Comparing methods with experiment: volume

C6H3KN2O4 (Cc): calculated: r²SCAN+rVV10 11.14 Å³/atom | expt.: 11.72 Å³/atom (293 K, diffraction)
Na3B3O5(OH)2 (Pnma): calculated: r2SCAN 10.01 Å³/atom | expt.: 10.16 Å³/atom (diffraction)
IrS2 (Pnma): calculated: PBE+D3(BJ) 16.55 Å³/atom; PBE 17.11 Å³/atom; BLYP 18.25 Å³/atom; PET-OMat (a learned potential that was trained on PBE), at its own relaxed structure and not DFT's 17.13 Å³/atom; LDA 16.17 Å³/atom; r2SCAN 16.83 Å³/atom; rVV10 17.6 Å³/atom; HSE06 16.49 Å³/atom | expt.: 16.54 Å³/atom (diffraction)
rhodochrosite (MnCO3) (R-3c): calculated: r2SCAN 10.21 Å³/atom; optB88-vdW 10.25 Å³/atom; PBEsol 10 Å³/atom; HSE06 10.37 Å³/atom; PBE0 10.35 Å³/atom; AM05 10.15 Å³/atom; SCAN 10.13 Å³/atom; LDA 9.48 Å³/atom | expt.: 10.28 Å³/atom (diffraction); 10.32 Å³/atom (diffraction); 10.29 Å³/atom (295 K, diffraction)
Na4SiO4 (P-1): calculated: a learned potential, on a structure that the potential relaxed and DFT didn't, by a learned potential, on a structure that it relaxed and DFT didn't 12.55 Å³/atom | expt.: 12.71 Å³/atom (diffraction)
Na2ZnP2O7 (P42/mnm): calculated: r2SCAN 12.71 Å³/atom | expt.: 12.65 Å³/atom (diffraction)
C4H6Cl4N2Zr (P21/c): calculated: r²SCAN+rVV10 15.14 Å³/atom | expt.: 16.46 Å³/atom (diffraction)
NO2 (Im-3): calculated: LDA 10.8 Å³/atom; PET-MAD-S 1.6+D3(BJ) (machine-learned potential) 12.83 Å³/atom | expt.: 12.94 Å³/atom (100 K, diffraction)
Rb4SnS4 (P-43n): calculated: r²SCAN+rVV10 33.61 Å³/atom; HSE06 34.77 Å³/atom | expt.: 33.81 Å³/atom (294 K, diffraction)
C7H8O5 (C2/c): calculated: r²SCAN+rVV10 8.63 Å³/atom | expt.: 9.26 Å³/atom (diffraction)
8H-SiC (P63mc): calculated: MACE-MPA-0 (machine-learned potential) 10.56 Å³/atom; r2SCAN 10.33 Å³/atom; PBE 10.5 Å³/atom; Tersoff (force field) 9.798 Å³/atom; r²SCAN+D3(BJ) 10.23 Å³/atom; r²SCAN+rVV10 10.3 Å³/atom; LDA 10.14 Å³/atom; HSE06 10.26 Å³/atom | expt.: 10.34 Å³/atom (8-layer polytype, diffraction)
C12H25NO5 (P1): calculated: r²SCAN+rVV10 7.86 Å³/atom | expt.: 8.26 Å³/atom (120 K, diffraction)